Within PET-OMat-S (machine-learned potential), post-perovskite Fe2O3 in Cmcm (-1.2% biaxial strain in the (010) plane) is found to have a volume of 10 Å³ per atom. In experiments on unstrained Fe2O3 (R-3c), the volume is 10.06 Å³/atom (diffraction).
Zr₂FeRh in P4/mmm, #123 was studied in PBEsol+DMFT, where its largest lasting moment of a d shell in the paramagnet equals 0.731 μB, its largest instantaneous moment of a d shell equals 1.832 μB and its mass enhancement of the quasiparticles equals 1.708.
TaPt₆Ga in P4/mmm, #123 was studied in r2SCAN, where its formation energy equals -0.6 eV per atom.
HfFePd₆ in P4/mmm, #123 ((001) biaxial strain, ε = -2.4%) was studied in PBEsol, where its calculated band gap equals 0.0 eV.
Within HSE06, Ga₂AsPO₆ in R3m, #160 is found to have a calculated smallest direct gap of 4.136 eV.
Within MS-B86bl, Sn2Te3 in R-3m (+1.5% biaxial strain in the (0001) plane) is found to have a density of states within about 0.2 eV of the Fermi level of 0.474 states/eV per atom.
Within r2SCAN+rVV10, PdTeO₃ in P2₁/m, #11 ((001) biaxial strain, ε = +2%) is found to have a median energy of the optical transitions of 5.358 eV, an energy relative to the unstrained cell of 1.320 meV/atom and a mean in-plane stress, positive in tension of 0.859 GPa.
Within r2SCAN, In₄NP₂As in Pm, #6 ((100) biaxial strain, ε = -2%) is found to have an energy relative to the unstrained cell of 9.689 meV/atom and a mean in-plane stress, positive in tension of -3.294 GPa.
K2HfTaO6 in P4/mmm was studied in MS-PBEl, where its formation energy equals -2.5 eV per atom.
cubic Hf3N4 in I-43d (+2.4% uniaxial strain along [111]) was studied in r2SCAN, where its electron effective mass equals 0.41 electron masses.
C₂H₁₂Ga₂N₂ in P2₁/c, #14 was studied in rVV10 (remark: doubtful), where its hole mass (harmonic mean over directions) equals 2.243 m_e.
LaCeCu2Ge2 in P-6m2 was studied in PBEsol, where its spin polarisation near the Fermi level equals 40.06 % and its largest spin moment on one atom equals 0.491 μB.
Ba₂Mg₄Ni₂ZnCd in P4mm, #99 (using the Ba₂Mg₄Au₂ZnCd cell parameters) was studied in HSEsol (remark: doubtful), where its density of states within about 0.4 eV of the Fermi level equals 0.571 states/eV per atom.
Mg₂ZnSnO₄ in C2/m, #12 was studied in r2SCAN (remark: doubtful: the result may have an error that comes from the set-up or the analysis), where its reflectance at 589 nm equals 12.79 %.
Within r2SCAN, ReB3 in R-3m (+1.5% biaxial strain in the (0001) plane) is found to have a strain normal to the (0001) plane of -1.255 %.
NaGaTe₂ in P-4m2, #115 ((001) biaxial strain, ε = +1%) was studied in HSE06, where its strain normal to the (001) plane equals -0.819 %.